Compound & Symmetry & Theory & Relative permittivity ε$_{r}$ (electronic contribution, averaged over directions) & n$_{∞}$ (orientational average) & experiment \\
\hline
Mg3N2 & P63/mmc & AK13 & 4.692 & 2.166 & Mg3N2 (Ia-3): refractive index = 2.3 (film, at 886 nm, spectroscopic ellipsometry) \\
RbGaF3 & P-1 & DFT-r2SCAN & 2.147 & 1.465 & - \\